DFT results

Q: What does DFT (PBE) give for PtNiSn2 (P-3m1)?
A: The bulk modulus K is 117 GPa.

Task: estimate the DFT (PBEsol) result for half-Heusler ScAuSn (F-43m).
Answer: mean atomic volume 22 Å³ per atom
When it is measured, the volume is 22.04 Å³/atom (diffraction).

Q: What does DFT (PBEsol) give for ZnAl2O4 spinel (Fd-3m) (+2.4% biaxial strain in the (001) plane, other dimensions held)?
A: The calculated E_g^dir is 3.572 eV.

Q: What does rev-vdW-DF2 give for MoReSe4 (P-6m2)?
A: The density ρ is 8.169 g/cm3, the average nearest-neighbour interatomic distance is 2.537 angstrom, the lattice parameter a is 3.305 angstrom, the cell length c is 12.85 angstrom and the average distance from the Se site to its 3 nearest neighbors is 2.537 angstrom.

Q: What does vdW-DF give for Mg2AsI (R3m)?
A: The mean atomic volume is 34 Å³ per atom.

Task: estimate the HSE06@PBE result for InGa3Al2As6 (P3m1) (-0.5% biaxial strain in the (11-20) plane).
Answer: calculated VBM–CBM gap 1.0 eV

Q: What does DFT (PBEsol) give for ZrNbCN (P4/mmm) (-0.5% uniaxial strain along [001])?
A: The lattice parameter a is 3.207 angstrom, the cell length c is 4.454 angstrom, the density ρ is 7.617 g/cm3, the average nearest-neighbour interatomic distance is 2.227 angstrom, the shortest Nb–X distance (X in the first shell) is 2.227 angstrom and the first-shell Nb bond distance (max.) is 2.268 angstrom.

Q: What does DFT (PBEsol) give for HfNiGeSi (Pm)?
A: The mean atomic volume is 15 Å³ per atom.

Q: What does DFT (r2SCAN) give for AgInMo2O8 (I-4) (at 20 GPa)?
A: The calculated VBM–CBM gap is 0.8 eV.
In the lab, AgInMo2O8 (phase not stated) shows an optical gap of 2.25 eV (powder, nanostructure, hydrothermal nanosheets, from absorption edge, UV-vis diffuse reflectance).

Task: estimate the PBE+D3(BJ) result for Re3S4Cl (P-1) (+1.5% biaxial strain in the (001) plane).
Answer: calculated E_g^dir 1.249 eV

Q: What does DFT (PBEsol) give for NbWMo2Ge8 (Pmmm) (+2% uniaxial strain along [100])?
A: The first-shell Mo bond distance (max.) is 2.765 angstrom and the average Poisson strain is -0.535 %.

Q: What does DFT (PBE) give for BaCaZr2O6 (Amm2)?
A: The calculated E_g^dir is 3.690 eV.

Task: estimate the DFT (PBE) result for GaInAsSb (Pmm2) (+2% uniaxial strain along [010]).
Answer: energy relative to the unstrained structure 2.553 meV atom⁻¹ and longitudinal stress in uniaxial tension (+) or compression (−) 1.381 GPa

Q: What does DFT (PBE) give for CsLiSO (P3m1)?
A: The calculated VBM–CBM gap is 0.9 eV.

Task: estimate the DFT (PBE) result for Nb8Al2C3N3 (P-3m1).
Answer: mean atomic volume 13 Å³ per atom

Task: estimate the DFT (PBEsol) result for Tl2VCS (P-6m2).
Answer: total magnetic moment per atom 0.2 μB/atom

Q: What does DFT (LDA) give for Sb2CS (R3m)?
A: The near-Fermi-level density of states (DOS, window half-width ≈ 0.2 eV) is 0.289 states/eV per atom and the mean Fermi velocity ⟨v_F⟩ is 7.612 10⁵ m/s.

Task: estimate the DFT (PBEsol) result for TlPbI2Br (Pmmm).
Answer: calculated E_g^dir 1.192 eV

Task: estimate the DFT (PBE) result for tetragonal HfO2 (+4.5% shear strain between [100] and [001]).
Answer: calculated VBM–CBM gap 4.7 eV
Measurements on HfO2 (phase not stated) find a band gap of 6.0 eV (gate oxide).

Q: What does B3LYP give for wurtzite AlN (P63mc) (-0.5% biaxial strain in the (10-10) plane)?
A: The calculated E_g^dir is 6.058 eV.
When unstrained AlN (2H, P63mc) is measured, the band gap is 6.2 eV (direct).

Q: What does DFT (PBE) give for zinc blende ZnSe (F-43m) (-1.5% biaxial strain in the (001) plane) (remark: doubtful)?
A: The direction-averaged optical dielectric constant is 7.382 and the directionally averaged long-wavelength refractive index is 2.717.
In the lab, unstrained ZnSe (F-43m) shows an electronic permittivity of 5.9 and a refractive index of 2.44 (at 2000 nm, 298 K).

Task: estimate the DFT (r2SCAN) result for Ga4SeS3 (P3m1).
Answer: conduction-band effective mass 0.54 mₑ

Task: estimate the DFT (PBE) result for Mn3Pt (Pm-3m) (remark: not the ground state).
Answer: total magnetic moment per atom 0.4 μB/atom

Task: estimate the CHGNet 0.3.0 (machine-learned potential) result for ordered Cd0.8Hg0.2Se (I-4m2) (+2% biaxial strain in the (100) plane).
Answer: mean atomic volume 30 Å³ per atom

Q: What does DFT (PBEsol) give for Fe3CoMn2 (P3m1)?
A: The mean atomic volume is 10 Å³ per atom.

Task: estimate the DFT (PBEsol) result for cubic CsLiMoO4.
Answer: mean atomic volume 21 Å³ per atom

Q: What does DFT (PBEsol) give for FeCoPt3Ni3 (P-4m2)?
A: The near-Fermi-level density of states (DOS, window half-width ≈ 0.2 eV) is 1.208 states/eV per atom, the spin polarization near E_F is -71.41 % and the largest single-site spin moment (m_max) is 3.035 μB.

Q: What does DFT (PBEsol) give for Ru5PdGe2Si (Amm2)?
A: The density ρ is 10.35 g/cm3, the average nearest-neighbour interatomic distance is 2.412 angstrom, the lattice parameter a is 3.750 angstrom, the b is 10.99 angstrom, the cell length c is 6.112 angstrom and the Ru-site bond distance averaged over the first neighbor shell is 2.637 angstrom.

Q: What does PBE+D4 give for Se (Pm-3m)?
A: The near-Fermi-level density of states (DOS, window half-width ≈ 0.2 eV) is 0.479 states/eV per atom and the energy relative to the P3121 phase is 104.4 meV atom⁻¹.

Task: estimate the DFT (PBEsol) result for LiNO3 (R-3c).
Answer: lattice parameter a 4.688 angstrom, cell length c 14.89 angstrom, density ρ 2.424 g/cm3, average nearest-neighbour interatomic distance 1.435 angstrom, shortest O–X distance (X in the first shell) 1.260 angstrom and first-shell O bond distance (max.) 1.260 angstrom
Experimentally, it has a = 4.692, c = 15.215 Å (single crystal, single-crystal X-ray diffraction) and a density of 2.38 g/cm³ (hexagonal).

Q: What does DFT (PBEsol) give for ordered Sc0.5In0.5N (P-6m2) (+3.6% uniaxial strain along [0001]) (remark: without LO-TO splitting)?
A: The highest phonon wavenumber at q = 0 (without LO–TO splitting) is 557 cm-1.

Task: estimate the DFT (LDA) result for Ge4SSe3 (Pm).
Answer: conduction-band effective mass 0.19 mₑ